{"formula": "α-GeSe", "sg": "Pnma, #62", "case": "two-dimensional (2D) nanosheet, 1 monolayer", "xc": "DFT-LDA", "ionization potential [eV]": 4.77, "experiment": "GeSe (orthorhombic (GeS-type, Pnma)): ionisation energy = 5.47 eV (photoemission)"}
{"formula": "CdMg2O3(100) slab", "sg": "C2/m, #12", "case": "t_film = 19.8 Å", "xc": "revPBE", "ionization potential [eV]": 4.42}
{"formula": "ordered Ga0.5Al0.5P", "case": "(11-20)-cut slab, slab thickness ca. 8 Å, Miller indices {110} in the underlying cubic lattice, As substitution at the outermost P positions", "xc": "vdW-DF", "ionization potential [eV]": 5.28}
{"formula": "ordered Ge0.5Si0.5O2(100) slab", "sg": "Cmmm, #65", "case": "t_film = 6.1 Å", "xc": "GGA-PBE", "ionization potential [eV]": 8.15}
{"formula": "WSTe", "sg": "P63mc, #186", "case": "two-dimensional (2D) nanosheet, 2L", "xc": "GGA-PBE", "remark": "doubtful", "ionization potential [eV]": 3.02}
{"formula": "In5GaSe6", "sg": "Cm", "case": "sheet, 2 layers", "xc": "PBE+D3(BJ)", "remark": "doubtful", "ionization potential [eV]": 5.55}
{"formula": "ZnBaOS(100) slab", "sg": "Cmcm, #63", "case": "t_film = 7.8 Å", "xc": "GGA-PBEsol", "ionization potential [eV]": 4.55}
{"formula": "ordered Sc0.5In0.5N(110) slab", "sg": "P4/mmm, #123", "case": "t_film = 9.1 Å", "xc": "HSEsol", "ionization potential [eV]": 4.34}
{"formula": "Al4P3As", "sg": "R3m", "case": "(11-20) surface, 9.8 Å film", "xc": "PBE+D3(BJ)", "ionization potential [eV]": 5.56}
{"formula": "CaCl2(110) slab", "sg": "Fm-3m, #225", "case": "t_film = 9.4 Å", "xc": "DFT-LDA", "ionization potential [eV]": 6.44}
{"formula": "rutile GeO2(100) slab", "sg": "P42/mnm, #136", "case": "t_film = 11.1 Å", "xc": "HSE06@PBE", "ionization potential [eV]": 9.77}
{"formula": "HfSeS", "sg": "P3m1", "case": "sheet, 3 layers", "xc": "DFT-LDA", "ionization potential [eV]": 5.94}
{"formula": "BaNa2S2", "sg": "P-3m1", "case": "(11-20) surface, 13.6 Å film", "xc": "GGA-PBEsol", "ionization potential [eV]": 4.43}
{"formula": "ordered Mg0.5Cd0.5O(110) slab", "sg": "P4/mmm, #123", "case": "t_film = 6.9 Å", "xc": "GGA-PBE", "ionization potential [eV]": 4.26}
{"formula": "cubic Ag2O(111) slab", "sg": "Pn-3m, #224", "case": "t_film = 8.1 Å", "xc": "GGA-PBEsol", "ionization potential [eV]": 5.14}
{"formula": "ilmenite-type TiZnO3(0001) slab", "case": "t_film = 9.2 Å", "xc": "DFT-LDA", "ionization potential [eV]": 6.67}
{"formula": "Ge(111) slab", "case": "H-terminated 16.6 Å slab", "xc": "HSEsol", "ionization potential [eV]": 4.80}
{"formula": "LiOH", "sg": "P4/nmm, #129", "case": "two-dimensional (2D) nanosheet, 5L", "xc": "PBE+D3(BJ)", "ionization potential [eV]": 4.91}
{"formula": "PbCl2", "case": "sheet", "xc": "GGA-PBEsol", "ionization potential [eV]": 7.23}
{"formula": "AlCl3", "sg": "C2/m, #12", "case": "two-dimensional (2D) nanosheet, 1 monolayer", "xc": "HSE06@PBE", "ionization potential [eV]": 8.88}
{"formula": "PtSTe", "case": "two-dimensional (2D) nanosheet", "xc": "GGA-PBEsol", "remark": "doubtful", "ionization potential [eV]": 4.65}
{"formula": "BiSb5Te9", "sg": "Cm", "case": "sheet, 2 layers", "xc": "DFT-LDA", "ionization potential [eV]": 5.11}
{"formula": "ordered SnS1.5Se0.5", "sg": "Cm, #8", "case": "two-dimensional (2D) nanosheet, 2L", "xc": "rev-vdW-DF2", "remark": "doubtful", "ionization potential [eV]": 6.62}
{"formula": "ordered K0.5Rb0.5Au(110) slab", "sg": "Fm-3m, #225", "case": "t_film = 14.5 Å", "xc": "GGA-PBE", "ionization potential [eV]": 3.41}